We ran r²SCAN on Li₂CuSiO₄ in No. 121 and found that its calculated band gap is 1.17 eV.
We ran HSE06 on MgMn₄O₈ in No. 7 and found that its calculated band gap is 2.07 eV.
When Rh₃PdGa₄ in No. 47 is calculated with r²SCAN, the calculated band gap is 0.00 eV.
When Pd₆Ag₂P in No. 225 is calculated with r²SCAN, the calculated band gap is 0.00 eV.
When Tm(HCO2)3 in R3m is calculated with HSE06 (remark: 4f levels left out), the calculated band gap is 5.80 eV.
When Cs₂Fe₂P₃O₈F₇ in No. 41 is calculated with HSE06, the calculated band gap is 4.21 eV.
When YFe₂B₂C in No. 139 is calculated with r²SCAN, the calculated band gap is 0.00 eV.
When Ca2CI in P2/m is calculated with HSE06, the calculated band gap is 0.00 eV.
We ran HSE06 on SrYCuTe3 in Pnma and found that its calculated band gap is 1.25 eV.
We ran HSE06 on Cd₄CrPaO₈ in No. 160 and found that its calculated band gap is 2.29 eV.
When GdBi2O4Cl in P4/mmm is calculated with HSE06, the calculated band gap is 2.35 eV. Measurements on it find a band gap of 2.34 eV (powder, diffuse reflectance).
When Ta3TeI7 in P3m1 is calculated with r2SCAN+rVV10, the calculated band gap is 0.66 eV.
When Cs4PdP2S8 in P-1 is calculated with HSE06, the calculated band gap is 2.88 eV.
When Na₃AmTa₄O₁₂ in No. 38 is calculated with HSE06, the calculated band gap is 0.00 eV.
When FeNiPt₂ in No. 47 is calculated with HSE06, the calculated band gap is 0.00 eV.
When LiAgC₂ in No. 187 is calculated with HSE06, the calculated band gap is 2.25 eV.
We ran HSE06 on KH₂Te in No. 63 and found that its calculated band gap is 0.00 eV.
When Y₅BTe₄ in No. 79 is calculated with r2SCAN+rVV10, the calculated band gap is 0.00 eV.
When Gd3Lu13O24 in C2 is calculated with r²SCAN, the calculated band gap is 3.96 eV.
We ran r²SCAN on BaMgPt₂Zn in No. 119 and found that its calculated band gap is 0.00 eV.
We ran HSE06 on Rb₂VCl₅F in No. 107 and found that its calculated band gap is 2.73 eV.
When K3Na2HgF9 in P-3m1 is calculated with HSE06, the calculated band gap is 0.78 eV.
When C₆H₈AgBF₄N₄ in No. 2 is calculated with r2SCAN+rVV10, the calculated band gap is 3.72 eV.
We ran HSE06 on Rb₂Sm₂PaTe₆ in No. 12 (remark: 4f levels left out) and found that its calculated band gap is 1.98 eV.